DFT results

formula & space group & experiment & functional & longitudinal acoustic velocity (polycrystalline average) [km s⁻¹] & transverse wave speed c_T in a polycrystalline solid [km s⁻¹] & Debye temperature Θ_D from the average sound velocity [K] \\
\hline
trigonal Be₈OSe₇ & P3m1 & - & GGA-PBEsol & 6.126 & 3.615 & 479.1 \\
rhombohedral ordered CdAl₁.₅In₀.₅O₄ & R-3m & - & GGA-PBEsol & 6.651 & 3.384 & 504.1 \\
rhombohedral AsBa₃Be₃H₃P₂ & R3 & - & GGA-PBEsol & 5.149 & 3.163 & 404.1 \\
orthorhombic Al₃As₂Ga₃P₄ & Pmm2 & - & GGA-PBEsol & 6.205 & 3.540 & 424.1 \\
cubic HfMgNi₄ & F-43m & - & MACE-MPA-0 (machine-learned potential) & 5.378 & 2.849 & 400.0 \\
cubic Ca₆OSn₂ & Fm-3m & - & SevenNet-l3i5 (machine-learned potential) & 4.315 & 2.495 & 275.2 \\
orthorhombic C₂Mg₂Sc₃Sn₂Ti & Fmmm & - & GGA-PBEsol & 6.712 & 4.178 & 532.7 \\
Cu6Ag2Ge & Imm2 & - & GGA-PBEsol & 4.462 & 1.918 & 274.0 \\
cubic CuMgRuSi & F-43m & - & SevenNet-0 (machine-learned potential) & 5.513 & 1.928 & 276.2 \\
half-Heusler IrSbZr & - & longitudinal speed of sound = 4.479 km/s (polycrystal, 97% dense, 295 K, ultrasonic measurement), transverse speed of sound = 2.486 km/s (polycrystal, 97% dense, 295 K, ultrasonic measurement), Debye temperature = 297 K (polycrystal, 97% dense, from elastic constants, from ultrasonic sound speeds) & PET-OMAD-S (machine-learned potential) & 4.827 & 2.345 & 285.3 \\
cubic AlBa₂BiO₆ & Fm-3m & - & MACE-MPA-0 (machine-learned potential) & 5.456 & 3.087 & 423.1 \\
orthorhombic ordered ReSTe₀.₅Se₀.₅ & Imm2 & - & GGA-PBEsol & 4.119 & 2.328 & 285.3 \\
fluorite-type Cl₂Sr & Fm-3m & longitudinal speed of sound = 4.152 km/s (fluorite, single crystal, 300 K, isotropic Hill average from single-crystal elastic constants, ultrasonic pulse), transverse speed of sound = 2.173 km/s (fluorite, 298 K, isotropic Hill average from single-crystal constants, Brillouin scattering elastic constants), Debye temperature = 236.7 K (fluorite, 298 K, from elastic constants, from Hill average velocities, Brillouin scattering elastic constants) & GGA-PBEsol & 4.282 & 2.172 & 240.1 \\
orthorhombic GaHf₂Zn₃ & Pmm2 & - & GGA-PBEsol & 4.755 & 2.826 & 367.8 \\
orthorhombic GeLaNi₄ & Cmmm & - & GGA-PBEsol & 5.089 & 2.555 & 351.9 \\
orthorhombic ordered In₀.₂Al₀.₈As₀.₆Sb₀.₄ & Imm2 & - & r²SCAN & 5.064 & 2.872 & 318.9 \\